{"compound": "NiCN2", "space_group": "P6_3/mmc, No. 194", "experiment": "highest zone-centre phonon = 2040 cm⁻¹ (powder, infrared absorption in KBr)", "method": "harmonic phonons (r2SCAN, with PBE+U's Born charges)", "lowest zone-center optical phonon frequency from r2SCAN (imaginary modes shown as negative) [cm^-1]": 57, "highest optical phonon frequency at the Gamma point calculated with r2SCAN without LO/TO splitting [cm^-1]": 2142, "r2SCAN minimum phonon frequency ω_min over cell-doubling modes (< 0 if imaginary) [cm^-1]": 39, "frequency of the leading phonon instability in r²SCAN (negative, 0 if no mode is unstable) [cm^-1]": 0, "maximum phonon frequency (r2SCAN) [cm^-1]": 2191, "average phonon frequency (r2SCAN) [cm^-1]": 568}
{"compound": "U2O3Cl4", "space_group": "C2/m, No. 12", "method": "r2SCAN+rVV10", "volume [Å3/atom]": 26.1}
{"compound": "Rb2O", "space_group": "P-3m1", "experiment": "Rb2O (Fm-3m): cohesive energy = 2.57 eV per atom; Rb2O (cubic, Fm-3m): density = 4 g/cm³ (298 K)", "method": "r2SCAN+rVV10", "crystal density [g/cm3]": 3.99, "E_compound − E_competing phases [meV atom⁻¹]": 32, "cohesive energy [eV/atom]": 2.59}
{"compound": "KTaF6", "space_group": "R-3m, No. 166", "method": "r2SCAN0", "calculated minimum direct band gap [eV]": 9.82, "crystal density [g/cm3]": 4.49, "E_compound − E_competing phases [meV atom⁻¹]": 9}
{"compound": "Na2CuAlP2", "space_group": "P-4m2, No. 115", "method": "DFT-r2SCAN", "crystal density [g/cm3]": 3.09, "E_compound − E_competing phases [meV atom⁻¹]": 12, "cohesive energy [eV/atom]": 3.30}
{"compound": "1T-HfS2", "experiment": "density = 6.03 g/cm³", "method": "r2SCAN+rVV10", "crystal density [g/cm3]": 6.00, "E_compound − E_competing phases [meV atom⁻¹]": -87, "cohesive energy [eV/atom]": 6.09}
{"compound": "CsSb(PO4)2", "space_group": "P-3, No. 147", "method": "DFT-PBE", "crystal density [g/cm3]": 3.72, "E_compound − E_competing phases [meV atom⁻¹]": -37, "cohesive energy [eV/atom]": 4.92}
{"compound": "Cr2SiB2", "space_group": "Pmmn, No. 59", "system": "no spin", "method": "DFT-r2SCAN", "bulk modulus K [GPa]": 277}
{"compound": "Cs2KBiCl6", "space_group": "Fm-3m", "method": "r2SCAN+rVV10", "formation energy [eV/atom]": -1.94}
{"compound": "KNdPdO3", "space_group": "C2/m, No. 12", "experiment": "volume = 15.45 Å³/atom (294 K, diffraction)", "method": "DFT-PBE", "volume [Å3/atom]": 16.2}
{"compound": "CuMgNi3O5", "space_group": "C2, No. 5", "method": "DFT-r2SCAN", "net spin moment [Bohr magnetons per atom]": 0.00}
{"compound": "Li2CuAlP2", "space_group": "P-4m2", "method": "DFT-HSE06", "calculated band gap E_g [eV]": 1.40}
{"compound": "V2O3(OH)", "space_group": "Pm, No. 6", "method": "r2SCAN+rVV10", "net spin moment [Bohr magnetons per atom]": 0.43}
{"compound": "RuP4", "space_group": "C2/c, No. 15", "experiment": "RuP4 (P-1): volume = 15.44 Å³/atom (diffraction)", "method": "DFT-r2SCAN", "volume [Å3/atom]": 15.6}
{"compound": "Zr2ZnB2", "space_group": "P6_3/mmc, No. 194", "method": "DFT-r2SCAN", "formation energy [eV/atom]": -0.69}
{"compound": "LiCoO2", "space_group": "Pna2_1, No. 33", "experiment": "LiCoO2 (R-3m): formation enthalpy = -678.1 kJ/mol (powder, 298 K, high-temperature oxide melt drop solution calorimetry)", "method": "r2SCAN+U", "formation energy [eV/atom]": -1.55}
{"compound": "BaSrCdP2", "space_group": "Cmc2_1, No. 36", "method": "HSEsol", "calculated band gap E_g [eV]": 1.53}
{"compound": "Cs2HgZnF6", "space_group": "R-3m, No. 166", "method": "DFT-r2SCAN", "formation energy [eV/atom]": -2.49}
{"compound": "SrCo3O6", "space_group": "Cm", "method": "r2SCAN+U", "largest local moment [Bohr magnetons]": 1.03, "saturation magnetisation μ_0M_s [T]": 0.00, "energy by which FM order is favored over the best competing order [meV per magnetic atom]": -6}
{"compound": "Fe(SO4)F", "space_group": "C2/c, No. 15", "method": "a test of r2SCAN's magnetic order (no splitting calculated)", "mean altermagnetic spin-splitting energy calculated with the HSE06 hybrid functional [eV]": 0.000}
{"compound": "RuNb4N3H2", "space_group": "P-6m2, No. 187", "method": "DFT-r2SCAN", "net spin moment [Bohr magnetons per atom]": 0.00}
{"compound": "SrMn3O4", "space_group": "Pm-3n, No. 223", "method": "r2SCAN+U", "crystal density [g/cm3]": 5.00, "E_compound − E_competing phases [meV atom⁻¹]": 229}
{"compound": "AgPdF4", "space_group": "C2/m, No. 12", "method": "DFT-r2SCAN", "crystal density [g/cm3]": 5.44, "cohesive energy [eV/atom]": 3.15}
{"compound": "AuI2Br", "space_group": "P-1", "method": "r2SCAN+rVV10", "volume [Å3/atom]": 34.9}